Simulation summary

Task: estimate the MS2 result for RbSn2As3O12 [R-3] (on the lattice of RbSn2P3O12).
Answer: calculated minimum direct band gap 3.512 eV

Q: What does PBEsol+SOC give for ordered PbS0.5Se0.5 [P4/mmm] (+2.4% biaxial strain in the (110) plane, other dimensions held) (remark: doubtful: the gap is so narrow that the bands may be crossed or inverted)?
A: The calculated minimum direct band gap is 0.062 eV.
When unstrained PbS0.5Se0.5 (alloy, Fm-3m) is measured, the band gap is 0.33 eV (300 K).

Q: What does PBEsol+D3 give for Si2GeO6 [C222] (at 10 GPa)?
A: The calculated minimum direct band gap is 4.884 eV.

Task: estimate the r2SCAN result for ordered W0.5Mo0.5O3 [P4mm] (+2% biaxial strain in the (001) plane, other dimensions held).
Answer: calculated minimum direct band gap 0.442 eV